DFT results

GeSb2SeTe3 in Imm2 was studied in PBEsol, where its lattice constant a equals 5.888 Å, its b equals 5.950 Å, its cell length c equals 11.92 Å, its ρ equals 6.187 g/cm3 and its ⟨dNN⟩ equals 2.779 Å. AuScSn₂O₆ in Pmm2 (5 GPa) was studied in PBEsol (remark: doubtful), where its hole effective mass (harmonic mean over directions) equals 1.854 m0. In the lab, Cu (Fm-3m) shows a = 3.615 Å (ccp) and a density of 8.92 g/cm³ (cubic, 293 K). fcc copper was studied in PBEsol, where its lattice constant a equals 3.578 Å, its ρ equals 9.213 g/cm3 and its ⟨dNN⟩ equals 2.530 Å. Within MACE-MPA-0 (machine-learned potential), V₄Ni₄SnSi₃ in P4̄3m (uniaxially strained by -2.4% along [111]) is found to have a volume per atom of 14.4 Å3/atom. In the lab, GaP (P63mc) shows a band gap of 2.19 eV (nanostructure, film, 10 K, photoluminescence excitation). Within HSE06@PBE, hexagonal gallium phosphide is found to have a computed Eg (direct) of 2.161 eV. Within PET-OMat-S (machine-learned potential), Ag₂PdO₂ in Immm (2 GPa) (remark: without LO-TO splitting) is found to have an ω_max(Γ) of 465 cm⁻¹. ordered In₀.₅Ga₀.₅S in P6₃mc was studied in vdW-DF-cx, where its volume per atom equals 23.7 Å3/atom. Within r2SCAN+D3(BJ)-ATM, Ca₂H₃NO₆ in P6̄2m is found to have an E_form of -1.72 eV atom⁻¹. VCuI2F in C2/m was studied in PBEsol, where its E_form equals -0.77 eV atom⁻¹. Cd₂HfGeO₆ in R3 was studied in LDA, where its volume per atom equals 11.8 Å3/atom. Within LDA, Ag₅Bi₃Sb₄ in Pmm2 is found to have a volume per atom of 23.9 Å3/atom. CoAl₃ in Pm3̄m (uniaxially strained by +2.4% along [111], zero transverse strain) was studied in SevenNet-l3i5 (machine-learned potential), where its min. optical phonon freq. at Γ (imag. as negative) equals 110.7 cm⁻¹. Experiment gives GeSe (Pnma) a band gap of 1.08 eV (powder, optical reflectance). Within r²SCAN, rhombohedral germanium selenide is found to have a computed band gap of 0.52 eV. Within SevenNet-0 (machine-learned potential), HfTi₂VS₈ in Pmmm is found to have a volume per atom of 20.2 Å3/atom. La₁₂Ni₆Pb in Im3̄ was studied in PBE, where its lattice constant a equals 10.26 Å. ordered GaP₀.₅Sb₀.₅ in P4̄m2 (+3% biaxial strain parallel to (001), zero out-of-plane strain) was studied in PET-OMAD-S (machine-learned potential), where its min. optical phonon freq. at Γ (imag. as negative) equals 77.22 cm⁻¹.